DFT results

## trigonal TiSn$_{3}$S$_{5}$Se$_{3}$ (P3m1, trigonal), +2.4% uniaxial strain along [1-100]
PET-OMAD-S+D3(BJ) (machine-learned potential) results
volume: 21.5 Å³ per atom

## monoclinic AuInSn$_{3}$ (Cc, monoclinic), -1% uniaxial strain along [001]
DFT-PBE results
volume: 26.1 Å³ per atom

## cubic NbTi (Pm-3m, cubic)
SCAN results
volume: 17.2 Å³ per atom

## hexagonal Ba$_{2}$Cu$_{2}$CS (P-6m2, hexagonal)
DFT-PBEsol results
volume: 19.9 Å³ per atom

## Sn7C (P-43m)
DFT-PBEsol results
volume: 29.3 Å³ per atom

## rhombohedral Al$_{5}$B$_{2}$N$_{7}$ (R3m, rhombohedral)
DFT-PBEsol results
volume: 9.2 Å³ per atom

## cubic CaTiO$_{3}$ (Pm-3m, cubic)
PET-MAD-S 1.6 (machine-learned potential) results
volume: 11.4 Å³ per atom
experiment: CaTiO3 (Pnma): volume 11.18 Å³/atom (diffraction)

## ferroelectric orthorhombic ZrO$_{2}$
DFT-PBEsol results
volume: 11.2 Å³ per atom
experiment: volume 11.28 Å³/atom (diffraction)